compound  symmetry  case  method  remark  result  observed
Mg₂C₃  C2/m, No. 12  Pb substitutional on Mg, with 12.5% lead  PBEsol  -  calculated largest energy gap near the Fermi level 0.980 eV; calculated E_gap (HOMO-LUMO) 0.980 eV  -
Ca₂Ga₂O₅  Ima2, No. 46  Zn substitutional on Ga (6-fold site), 1 out of 8  RS-DDH  -  calculated largest energy gap near the Fermi level 3.118 eV; calculated E_gap (HOMO-LUMO) 1.227 eV; total spin magnetic moment of the cell 1 Bohr magnetons; max. atomic spin moment ms 0.194 Bohr magnetons  -
Pb₂FeTaO₆  Amm2, No. 38  -  HISS  not the ground state  calculated largest energy gap near the Fermi level 3.179 eV; calculated E_gap (HOMO-LUMO) 3.179 eV; max. atomic spin moment ms 4.192 Bohr magnetons  Pb2FeTaO6 (alloy, R3m): ordered moment 3.08 μB (for Fe, 10 K, neutron powder diffraction)
Al₄NP₂As  Pmm2, No. 25  neutral P monovacancy (site 2 of 2), 32-site supercell  GW (G0W0@r²SCAN)  -  calculated largest energy gap near the Fermi level 0.581 eV; calculated E_gap (HOMO-LUMO) 0.581 eV  -
ordered In₀.₆Al₀.₄Sb  Cm, No. 8  -  PBE0  -  calculated largest energy gap near the Fermi level 1.544 eV; calculated E_gap (HOMO-LUMO) 1.544 eV  -
Mg₂Si  Fm-3m, No. 225  -  HSE06  -  calculated largest energy gap near the Fermi level 0.563 eV; calculated E_gap (HOMO-LUMO) 0.563 eV  band gap 0.77 eV (cubic)
Cd3Zn5S4Se4  P3m1  P substituting for Se (site 1 of 4), 1 in 12  r²SCAN  -  calculated largest energy gap near the Fermi level 1.104 eV; calculated E_gap (HOMO-LUMO) 0.000 eV  -
Hg₂Mo₂O₇  P-1, No. 2  Ag substitutional on Hg (site 2 of 2), 1 out of 8  DD-r²SCANH  doubtful  calculated largest energy gap near the Fermi level 1.575 eV  -